Calculated properties

compound  symmetry  system  method  remark  net magnetic moment [μB/atom]  measured
MnFeNi2  I-4m2  uniaxially strained by +0.75% along [100]  DFT (PBEsol)  not the ground state; doubtful: the cells may be in different spin or electronic states, so their differences needn't come from the stated change  1.76  -
β-H2NiO2  -  under biaxial strain of +0.75% in the (0001) plane  vdW-DF-C09  -  0.40  -
MnFe2Pd3Ni6  Pmm2  -  r2SCAN meta-GGA  -  1.30  -
HfCoNiSi2  I-4m2  uniaxially strained by +3% along [001]  DFT (PBEsol)  -  0.00  -
MnCoNi  P3m1  -  revTPSS  -  1.66  -
H4MnO2Br2  C2/m  +3% uniaxial strain along [010], other dimensions held  r2SCAN+rVV10  not the ground state  0.56  -
Ge2VAsS5  P3m1  -  rVV10  -  0.22  -
Lu4CoNi2Ge12  Pmm2  -  DFT (PBE)  -  0.00  -
CoRu2Ni  Cm  -  DFT (PBEsol)  -  0.30  -
6H-perovskite Ba3Ir2NiO9  -  -  r2SCAN meta-GGA  -  0.00  -
SbVS4  -  sheet  DFT (PBE)  -  0.06  -
FeCoPdNi  Pmmm  -  WC  -  1.38  Fe0.25Co0.25Ni0.25Pd0.25 (alloy, Fm-3m): saturation moment per atom = 1.458 μB (50 K, isothermal magnetization curve)